Calculated properties

Crystal & Symmetry & System & Method & Remark & Result & measured \\
\hline
NaMoCl6 & R-3 & +3% uniaxial strain along [0001] & sX-LDA & - & maximum local spin moment 1.015 μB & - \\
spinel Fe$_2$PbO$_4$ & - & - & DFT-PBEsol & not the ground state & maximum local spin moment 3.720 μB; Poisson's ratio ν$_H$ in the Hill approximation 0.435; longitudinal sound velocity v$_l$ (polycrystalline) 4.688 km s⁻¹; S-wave velocity of the polycrystalline material 1.585 km s⁻¹; Debye temperature derived from elastic moduli 230.7 K & - \\
BaSrCrTaO6 & F-43m & at 6 GPa & AM05 & not the ground state & maximum local spin moment 2.544 μB & - \\
tetragonal Fr$_2$MoOBr$_5$ & I4mm & on the lattice of Fr2MoOCl5 & HLE17 & - & maximum local spin moment 0.973 μB & - \\
hexagonal CsNdS$_2$ & P6$_3$/mmc & -1.5% biaxial strain in the (0001) plane & PBEsol+U & - & maximum local spin moment 2.964 μB; total energy per atom referenced to zero strain 3.607 meV/atom; average in-plane stress (tensile positive) -1.317 GPa & - \\
MgVI4 & P2/m & - & HSE06+D3(BJ) & - & maximum local spin moment 2.796 μB & - \\
trigonal Dy$_2$O$_2$Se & P$\bar{3}$m1 & - & HSE03 & - & maximum local spin moment 4.911 μB & ordered moment 9 μB (for Dy, 1.5 K) \\
orthorhombic VWO$_5$ & Amm2 & on the lattice of RuWO5 & HISS & - & maximum local spin moment 0.888 μB & - \\
rhombohedral InFeB$_2$O$_6$ & R$\bar{3}$ & +2% uniaxial strain along [11-20], other dimensions held & DFT-r2SCAN & not the ground state & maximum local spin moment 4.135 μB; total energy per atom referenced to zero strain 4.311 meV/atom; tension-positive uniaxial stress 6.955 GPa & - \\
tetragonal AgMn$_2$GaSe$_4$ & I$\bar{4}$2m & - & PBEsol+SOC & not the ground state & maximum local spin moment 4.282 μB; largest single-atom μ$_{orb}$ (magnitude) 0.011 μB & - \\
orthorhombic CuGeO$_3$ & Pmma & -1% uniaxial strain along [010] & PBEsol+D3(BJ) & not the ground state & maximum local spin moment 0.584 μB & - \\
monoclinic CoV$_2$O$_6$ & C2/m & - & PBEsol+U+SOC & - & maximum local spin moment 2.721 μB; largest single-atom μ$_{orb}$ (magnitude) 0.188 μB & ordered moment 4.77 μB (for Co, 4 K, neutron powder diffraction) \\
orthorhombic Li$_3$CoO$_4$ & Cmmm & - & OFR2 & not the ground state & maximum local spin moment 1.101 μB & - \\
NaFeO3 & R-3 & - & LDA+U & - & maximum local spin moment 2.712 μB & - \\
monoclinic K$_2$NiF$_2$Br$_2$ & C2/m & - & HISS & - & maximum local spin moment 1.732 μB & - \\
trigonal TiMn$_2$O$_6$ & P$\bar{3}$1m & - & mTASK & not the ground state & maximum local spin moment 3.100 μB & - \\
Cs2NiF5 & P4/mmm & -2.4% uniaxial strain along [001] & sX-LDA & - & maximum local spin moment 1.233 μB & - \\
hexagonal MoVTe$_4$ & P$\bar{6}$m2 & -1.5% uniaxial strain along [1-100] & rVV10 & - & maximum local spin moment 1.032 μB; total energy per atom referenced to zero strain 1.685 meV/atom; tension-positive uniaxial stress -1.356 GPa & - \\
Sc3Co & P63/mmc & on the lattice of Sc3Sn & PBEsol+SOC & - & maximum local spin moment 0.880 μB; largest single-atom μ$_{orb}$ (magnitude) 0.089 μB & - \\
cubic NaMoTl$_2$F$_6$ & Fm$\bar{3}$m & - & r2SCAN+rVV10 & - & maximum local spin moment 1.954 μB & - \\
hexagonal InFeO$_3$ & - & at 6 GPa & DFT-r2SCAN & not the ground state & maximum local spin moment 3.983 μB & - \\
paramontroseite VO$_2$ & - & +3.6% shear strain between [001] and [100] & DFT-HSE06 & - & maximum local spin moment 0.889 μB; total energy per atom referenced to zero strain 2.048 meV/atom; τ$_{shear}$ 1.691 GPa & - \\
tetragonal VGa$_2$F$_4$ & I4/mmm & - & DFT (LDA) & - & maximum local spin moment 1.838 μB & - \\
tetragonal LiFeCl$_4$ & I$\bar{4}$ & - & PBEsol+SOC & - & maximum local spin moment 3.740 μB; largest single-atom μ$_{orb}$ (magnitude) 0.030 μB & - \\
tetragonal NaTbO$_2$ & I4$_1$/amd & -0.5% biaxial strain in the (001) plane & DFT-PBEsol & - & maximum local spin moment 5.817 μB; total energy per atom referenced to zero strain 0.495 meV/atom; average in-plane stress (tensile positive) -1.187 GPa & - \\
Na₃MnH₆ & #148 & - & DFT-HSE06 & - & maximum local spin moment 1.734 μB & - \\
monoclinic Mg$_2$Sc$_2$MoWO$_8$ & C2/m & - & HISS & not the ground state; doubtful: a reported test of magnetic order or of stability may not show what is said of it & maximum local spin moment 1.865 μB & - \\
La6IrO12 & R-3 & - & LDA+SOC & - & maximum local spin moment 1.180 μB; largest single-atom μ$_{orb}$ (magnitude) 0.156 μB & - \\
orthorhombic MgFe$_2$O$_3$ & Immm & - & DFT-r2SCAN & - & maximum local spin moment 3.594 μB & - \\
trigonal BaNiZnF$_6$ & P312 & - & LDA+U & - & maximum local spin moment 1.815 μB & - \\
rhombohedral ScNiF$_6$ & R$\bar{3}$ & - & r2SCAN+rVV10 & - & maximum local spin moment 2.255 μB & - \\
triclinic CuSeO$_3$ & P$\bar{1}$ & - & LDA+U & not the ground state & maximum local spin moment 0.624 μB & CuSeO3 (monoclinic, P21/c): ordered moment 0.46 μB (for Cu, 1.5 K, neutron diffraction) \\